Calculated properties

HfTiPd2W2 [Imm2] (+2.25% uniaxial strain along [010], other dimensions held) was studied in mBEEF, where its D(E) averaged from about 0.2 eV below to about 0.2 eV above EF equals 1.013 states/eV per atom, its strain energy equals 8.746 meV per atom and its stress along the uniaxial loading direction (positive for tension) equals 7.015 GPa.
orthorhombic Ca2Pt2Ga [Immm] was studied in WC, where its D(E) averaged from about 0.2 eV below to about 0.2 eV above EF equals 0.417 states/eV per atom.
Within r²SCAN, tetragonal GdRh2In [I4/mmm] is found to have a magnetic moment of 1.77 μB per atom.
Ti2ZnCl4 [C2/m] (at 2 GPa) was studied in HSE12s, where its computed energy gap equals 0.00 eV.
Within r²SCAN, Ir2CuAl [Fm-3m] is found to have a ρ of 14.98 g/cm^3, an average distance from each atom to its closest neighbor of 2.576 angstrom, a unit-cell parameter a of 5.949 angstrom and an avg. NN distance at the Ir site (8 neighbors) of 2.576 angstrom.
Within SevenNet-l3i5 (machine-learned potential), PbSc2RuO6 [R3] (+2% biaxial strain in the (0001) plane, other dimensions held) (remark: without LO-TO splitting) is found to have an ω_max(Γ) of 564 cm^-1.
Within HSE, HfTiNbSn [P4mm] is found to have a single-crystal elastic constant C13 of 95.76 GPa, a single-crystal elastic constant C33 of 204.8 GPa, a single-crystal elastic constant C44 of 79.26 GPa, a VRH Poisson's ratio of 0.307, a longitudinal acoustic velocity (polycrystalline average) of 4.747 km s⁻¹ and a polycrystalline shear wave velocity of 2.507 km s⁻¹.
monoclinic SrPtAs2O8 [C2/m] was studied in r²SCAN+D3(BJ)-ATM, where its hole effective mass (harmonic mean over directions) equals 2.541 m₀.
Within N12, cubic Tl2SiCl6 [Fm-3m] is found to have a cell volume per atom of 26.0 Å³/atom.
orthorhombic MgSiN2 (biaxially strained by -0.8% in the (001) plane) was studied in M06-SX, where its computed Eg (direct) equals 6.481 eV. When MgSiN2 (Pna21) is measured, the smallest direct gap is 6.35 eV (film, optical transmittance).
trigonal RuCo2Ag [P3m1] (at a pressure of 6 GPa) was studied in OFR2, where its cell volume per atom equals 12.5 Å³/atom.
InGaAl2Sb2As2 [Cm] was studied in PET-OMAD-S (machine-learned potential), where its longitudinal acoustic velocity (polycrystalline average) equals 4.305 km s⁻¹, its polycrystalline shear wave velocity equals 2.364 km s⁻¹ and its θD from elastic constants equals 261.6 K.